DFT results

According to DFT (r2SCAN), BaZnSn (P63/mmc) has a volume of 31.7 Å³ per atom. In experiments on BaZnSn (P63/mmc), the volume is 31.37 Å³/atom (diffraction). According to PET-OMAD-S (machine-learned potential), Sr2CdSi (Amm2, No. 38) has a volume of 30.4 Å³ per atom. According to rMS-RPBEl, RbICl2 (P63/mmc, No. 194) has a volume of 54.6 Å³ per atom. According to B3LYP+SOC, Ba2Lu2O5 (Ima2, No. 46) has a volume of 18.4 Å³ per atom. According to DFT (r2SCAN), Mg3CdS3Se (Cm, No. 8) has a volume of 24.2 Å³ per atom. At the DFT (r2SCAN) level, SnPb3 (P-4m2, No. 115) shows a volume of 40.3 Å³ per atom. According to DFT (r2SCAN), SrRu2O6 (P-31m, No. 162) ((10-10) biaxial strain, ε = +1.6%) has a volume of 13.8 Å³ per atom. At the HISS level, MgHfZrIn (P2/m, No. 10) shows a volume of 21.6 Å³ per atom.